Simulation summary

Within DFT-HSE06, tetragonal AgCuCdSnS₄ [I4̄] is found to have a calculated band gap of 1.17 eV.
α-cristobalite germanium dioxide [P4₁2₁2] was studied in DD-r2SCANH, where its calculated band gap equals 7.39 eV. Experimentally, GeO2 (rutile, P42/mnm) has a band gap of 4.68 eV (10 K, optical absorption).
GeInBiSe [P3m1] was studied in r2SCAN+D3(BJ), where its hole mass (harmonic mean over directions) equals 0.216 m_e.
Within DFT-r2SCAN, TiZnGa [P63/mmc] is found to have a formation energy of -0.39 eV per atom.
Within evGW0@PBEsol, perovskite-type RbNbO3 [Amm2] is found to have a calculated band gap of 4.56 eV.
Within r2SCAN+D3(BJ), monoclinic AuO [C2/m] is found to have a volume of 15.1 Å³ per atom.
tetragonal NbFe₂Pt [P4/mmm] was studied in MGGAC, where its magnetic moment equals 0.72 μB per atom.
HfTiSeTe3 [Pm] was studied in r2SCAN+rVV10, where its calculated band gap equals 0.00 eV.
Within DFT-r2SCAN, orthorhombic HfVNi₂Ge₂ [Pmm2] (2 + 2 superlattice) is found to have a density of 9.538 g/cm³, a mean distance to the nearest neighbour of 2.455 Å, a lattice constant a of 3.031 Å, a lattice constant b of 4.053 Å, a lattice constant c of 13.95 Å and a mean distance from V to its 14 nearest neighbours of 2.794 Å.
Within DFT-r2SCAN, tetragonal Zr₄SiGe [P4/nbm] (1 + 1 superlattice) is found to have a calculated band gap of 0.00 eV.
tetragonal LaCoGa₂Bi [P4/mmm] was studied in HSEsol, where its elastic constant C33 equals 139.5 GPa, its elastic constant C44 equals 24.38 GPa, its Poisson's ratio (Hill average) equals 0.330, its longitudinal speed of sound in a polycrystal equals 3.822 km/s, its transverse speed of sound in a polycrystal equals 1.926 km/s and its elastic Debye temperature equals 230.2 K.
Within MACE-MPA-0 (machine-learned potential), trigonal Sr₂VO₃ [P3̄m1] (remark: not the ground state) is found to have a volume of 14.7 Å³ per atom.